| Formula | Space group | Case | Method | Remark | Result | lab value |
|---|---|---|---|---|---|---|
| ZrTiCrN₃ | P3m1 | - | PBEsol | not the ground state | formation energy -1.41 eV per atom | - |
| Al₃As₂Sb | I-4m2 | - | PET-OMAD-S (machine-learned potential) | - | volume 24.9 Å³ per atom | - |
| fcc magnesium | - | - | PBEsol | doubtful | mean distance to the nearest neighbour 3.172 Å; mean distance from the Mg site to its 12 nearest neighbours 3.172 Å | - |
| CuCl2 | - | sheet, +1.5% uniaxial strain in its plane, at right angles to a shortest lattice vector | PBE | doubtful | electron affinity 6.36 eV | - |
| BaPbW₂O₈ | I-4 | - | PBEsol | - | formation energy -2.31 eV per atom | - |
| MoWN2 | P-6m2 | P-6m2 order with 6% unlike pairs | PBE | - | formation energy -0.28 eV per atom | - |
| zirconium germanate | Pmn2₁ | - | PBE | - | formation energy -2.45 eV per atom | - |
| MoIrSi | F-43m | - | PBEsol | - | formation energy -0.29 eV per atom | - |
| α-quartz germanium dioxide | P3₁21 | - | PBE | - | theoretical band gap 3.48 eV | band gap 6.6 eV (hexagonal, quartz type) |
| bcc tantalum | - | - | r2SCAN | - | density of states within about 0.2 eV of the Fermi level 1.256 states/eV per atom; mean Fermi velocity 6.176 10⁵ m/s | - |
| ordered SrGa₁.₅Al₂.₅ | P2 | at 3 GPa | PBE+D3(BJ) | - | volume 20.2 Å³ per atom | - |
| cubic aluminum nitride | F-43m | (111) in-plane biaxial strain of +1.5% | PBEsol | without LO-TO splitting | highest zone-center phonon frequency 639 cm⁻¹ | AlN (F-43m): highest zone-centre phonon 646 cm⁻¹ (film, infrared spectroscopic ellipsometry) |
| ordered H₂Mg₀.₅Zn₀.₅O₂ | C2/m | +0.75% axial strain in the [010] direction | PET-OMat-S+D3(BJ) (machine-learned potential) | - | lowest optical phonon at the zone centre (negative if imaginary) 142.6 cm⁻¹ | - |
| O3-NaCoO2 | R-3m | at 10 GPa | SCAN | doubtful | hole mass (harmonic mean over directions) 3.645 m_e | - |
| Fe₇Co | Im-3m | (001) in-plane biaxial strain of -2% | EAM (force field) | - | energy relative to the unstrained cell 5.349 meV/atom; mean in-plane stress, positive in tension -3.595 GPa | - |
| hexagonal nickel selenide | P6₃/mmc | - | PBE | - | density of states within about 0.2 eV of the Fermi level 0.657 states/eV per atom; mean Fermi velocity 4.049 10⁵ m/s | - |
| HgLi₃ | I4/mmm | - | r2SCAN | - | volume 16.9 Å³ per atom | HgLi3 (Fm-3m): volume 17.65 Å³/atom (diffraction) |
| PdCo₃GeSi₃ | R3 | under biaxial strain of +2% in the (0001) plane, other dimensions fixed | PBEsol | - | density of states within about 0.2 eV of the Fermi level 0.449 states/eV per atom | - |
| Ge₂Si₃C₃Sn₂ | R3m | (0001) in-plane biaxial strain of -1% | PET-OMat-S (machine-learned potential) | - | energy relative to the unstrained cell 2.237 meV/atom; mean in-plane stress, positive in tension -2.130 GPa | - |
| ordered Ta₀.₅Nb₀.₅P | Imm2 | - | PBEsol | without LO-TO splitting | highest zone-center phonon frequency 400 cm⁻¹ | - |
| In₂NSb | P3m1 | - | WC | - | volume 22.4 Å³ per atom | - |
| Cd₂HgTe₃ | I-4m2 | - | PBEsol | doubtful: the gap is so narrow that the bands may be crossed or inverted | theoretical smallest direct gap 0.116 eV | - |
| YScAlN₃ | P3m1 | +1.2% axial strain in the [1-100] direction | LDA | - | volume 11.1 Å³ per atom | - |
| ordered Zr₀.₂₅Ti₀.₇₅Si | Pmm2 | - | PET-OMAD-S (machine-learned potential) | without LO-TO splitting | highest zone-center phonon frequency 392 cm⁻¹ | - |
| YScInN₃ | P3m1 | (10-10) in-plane biaxial strain of +0.8% | PBEsol | - | lowest optical phonon at the zone centre (negative if imaginary) 97.43 cm⁻¹; mean electronic relative permittivity 9.441; long-wavelength refractive index (mean over directions) 3.073 | - |
| cubic CsO₄Cl | F-43m | - | RPBE | - | theoretical smallest direct gap 5.102 eV | - |
| Si₃As₄ | P-43m | using the Ge₃As₄ cell parameters | GW (G0W0 from PBE) | - | theoretical band gap 0.88 eV | - |
| ZrCu₃O₄ | P2/m | at 1.5 GPa | PBEsol | - | volume 12.2 Å³ per atom | - |
| PbSi₃C₂Ge₂ | Pm | at 20 GPa | r2SCAN | doubtful | lattice constant c 7.857 Å | - |
| RuIr₂Co | C2/m | under biaxial strain of +1.6% in the (001) plane, other dimensions fixed | PBE | - | net magnetic moment 0.38 μB per atom | - |
| K₂AgAlCl₆ | Fm-3m | under biaxial strain of +1.6% in the (001) plane, other dimensions fixed | HSE06 | - | theoretical band gap 3.64 eV | - |
| CaTlScN₂ | R3m | - | PBEsol | doubtful | mean electron effective mass 2.16 electron masses | - |